DFT results

tetragonal LiSi (No. 123) / r²SCAN / crystal density 2.12 g/cm3 / energy relative to the most stable decomposition products 65 meV/atom / cohesive energy E_c 3.26 eV atom⁻¹ / D(E_F) 0.24 per eV per atom; vs expt.: LiSi (I41/a): density = 1.852 g/cm³
β-InTlS2 / r²SCAN+rVV10 / E_f -0.68 eV atom⁻¹
ScAlO3 (R-3) / HSE06 / computed bandgap energy 6.37 eV
Mg2SiO4 (I4/mmm) / HSE06 / computed bandgap energy 5.50 eV; vs expt.: Mg2SiO4 (forsterite, Pnma): band gap = 8.7 eV (300 K, normal-incidence specular reflectance)
KAlSiO4 (P31c) / r²SCAN+rVV10 / lowest optical phonon frequency at Γ -17 cm^-1 / highest zone-centre vibrational frequency including the LO shift 1137 cm^-1
monoclinic BeMgF4 (No. 12) / r²SCAN / crystal density 2.00 g/cm3 / cohesive energy E_c 5.09 eV atom⁻¹
LiBaSn3 (Pnma) / r²SCAN / E_f -0.52 eV atom⁻¹
cubic NiGeSe (No. 198) / r²SCAN / volume 16.3 Å3/atom
BaSi3 (P63/mmc) / r²SCAN+rVV10 / crystal density 3.98 g/cm3 / energy relative to the most stable decomposition products 96 meV/atom / cohesive energy E_c 4.42 eV atom⁻¹ / D(E_F) 0.38 per eV per atom
hexagonal Au2Ba (No. 191) / r²SCAN+rVV10 / largest plasma energy ħω_p along any direction 4.61 eV / plasma frequency anisotropy (ω_p,max − ω_p,min) 1.40 eV
TlAsO3 (Pma2) / r²SCAN / average electron effective mass 0.48 m_e
verbeekite (PdSe2) / HSE06 / computed bandgap energy 0.00 eV; vs expt.: PdSe2 (layered pentagonal, Pbca): band gap = 0.49 eV (300 K, photoconductor spectral response)
triclinic PdNa2Cl5 (No. 2) / r²SCAN+rVV10 / volume 23.5 Å3/atom
rhombohedral ScBiBr6 (No. 148) / r²SCAN+rVV10 / E_f -1.33 eV atom⁻¹
hexagonal Y2CI (No. 194) / r²SCAN / G 51.1 GPa / E-modulus 124 GPa
OsSbP (Pmn21) / r²SCAN / crystal density 10.51 g/cm3 / energy relative to the most stable decomposition products 53 meV/atom / cohesive energy E_c 4.96 eV atom⁻¹
ZnSc2O4 (Fd-3m) / r²SCAN / high-frequency relative permittivity 4.15 / lowest optical phonon frequency at Γ 117 cm^-1 / highest zone-centre vibrational frequency including the LO shift 673 cm^-1
rhombohedral WOsSn3O4 (No. 160) / r²SCAN+rVV10 / magnetization M 0.00 μB per atom
orthorhombic Y6B7F6 (No. 38) / r²SCAN+rVV10 / volume 13.3 Å3/atom
alpha-V2Zn2O7 / r²SCAN+rVV10 / pressure dependence of the mean index of refraction d⟨n⟩/dP 19.17 10⁻³ per GPa / maximum stress-optic coefficient 11.2 per TPa / maximum acousto-optic figure of merit M_2 for longitudinal waves 26.62 10⁻¹⁵ s³/kg / max. Brillouin FOM (n⁷p²/ρv) 708.1 10⁻⁹ m² s/kg
NaRh2P2 (I4/mmm) / r²SCAN / E_f -0.78 eV atom⁻¹
tetragonal Ni2LiP2 (No. 139) / PBEsol, harmonic / lowest Γ-point optical phonon frequency (PBEsol, negative if imaginary) 169 cm^-1 / highest Γ-point phonon frequency without LO-TO splitting (PBEsol) 496 cm^-1 / lowest cell-doubling zone-boundary phonon frequency from PBEsol (imaginary frequencies given as negative) 82 cm^-1 / GGA-PBEsol frequency of the leading phonon instability (negative, 0 if absent) 0 cm^-1 / maximum phonon frequency (PBEsol) 496 cm^-1 / mean vibrational frequency calculated with the PBEsol functional 252 cm^-1
TiSnO4 (Cmm2), temperature: 300 / r²SCAN / lattice thermal conductivity along the most conductive direction at 300 K (BTE, r2SCAN) 16.84 W/m·K / minimum over directions of the lattice thermal conductivity κ_l at 300 K from r2SCAN Boltzmann transport 9.36 W/m·K / max/min LTC anisotropy at 300 K (DFT-r2SCAN + BTE) 1.80 / mean κ_lat at 300 K with no phonon–isotope scattering (r2SCAN phonon BTE) 13.30 W/m·K / r2SCAN BTE mode-averaged phonon linewidth normalized by frequency at 300 K 3.0 % / wave-like tunneling fraction of the lattice thermal conductivity at 300 K from the Boltzmann transport equation with r2SCAN 4 %
orthorhombic RbBr2Cl (No. 26) / HSE06 / computed direct band gap 3.24 eV
orthorhombic LuBaLiSe3 (No. 63) / Boltzmann equation in r²SCAN+rVV10 / isotropic average of the lattice thermal conductivity tensor at 300 K (Boltzmann transport, r2SCAN meta-GGA) 2.38 W/m·K / wave-like tunneling fraction of the lattice thermal conductivity at 300 K from the Boltzmann transport equation with r2SCAN 4 %
hexagonal AlIrTh (No. 189) / r²SCAN with the coupling to phonons / electronic specific heat coefficient γ calculated with r2SCAN 4.97 mJ/(mol K²)
monoclinic ordered TaNiGe0.125Si0.875 (No. 6) / r²SCAN / crystal density 11.34 g/cm3 / energy relative to the most stable decomposition products -1 meV/atom / cohesive energy E_c 6.41 eV atom⁻¹ / D(E_F) 0.53 per eV per atom
rhombohedral ScCl3 (No. 148) / r²SCAN+rVV10 / volume 25.6 Å3/atom; vs expt.: volume = 26.11 Å³/atom (293 K, diffraction)
monoclinic GePoO4 (No. 13) / r²SCAN / computed bandgap energy 2.49 eV
orthorhombic TlPtK (No. 62) / linear response in PBEsol / λ_e-ph 0.25
orthorhombic MgBa3GeN4 (No. 52) / AMSET (r²SCAN's bands fitted to HSE06's, with spin-orbit coupling) / n-type carrier mobility at 300 K computed with AMSET 46 cm²/Vs / AMSET thermopower at n = 10¹⁹ cm⁻³ and T = 300 K -163 μV/K / AMSET n-type conductivity at 300 K for n = 10¹⁹ cm⁻³ 118 S/cm / AMSET electron mobility along the second-best axis at 300 K 47 cm²/Vs / electron drift mobility μ computed using AMSET at a carrier density of 10¹⁹ cm⁻³ and 300 K 73 cm²/Vs / polar optical phonon scattering rate of electrons in the pure crystal at 300 K 91.7 per ps
rhombohedral Pb2CsClF4 (No. 166) / r²SCAN+rVV10 / static dielectric constant κ 11.3